Calculated properties

Formula & Symmetry & Case & Method & Remark & Result & lab value \\
\hline
Sr2ZrTiO6 & Fm-3m & - & DFT (PBEsol) & - & calculated energy gap 2.4 eV & - \\
spinel MgO$_4$V$_2$ & Fd-3m, cubic & - & CHGNet 0.3.0 (machine-learned potential) & not the ground state & mean atomic volume 11 A^3/atom & volume = 10.66 Å³/atom (diffraction) \\
Ge$_2$La$_2$Mg & P4/mbm, tetragonal & - & DFT (PBEsol) & - & cell length a 7.525 Å; c-axis lattice parameter 4.448 Å; volumetric mass density 5.899 g/cm3; mean nearest-neighbour (NN) spacing 2.855 Å; shortest La–neighbor distance in the first coordination shell 3.094 Å; longest La–X distance (X = first-shell neighbor) 3.913 Å & a = 7.591, c = 4.486 Å (powder X-ray diffraction) \\
In2GaAlS6 & R3 & R3 ordering, 50% unlike pairs & PET-OMAD-S (machine-learned potential) & - & formation energy from the elements -0.7 eV per atom & - \\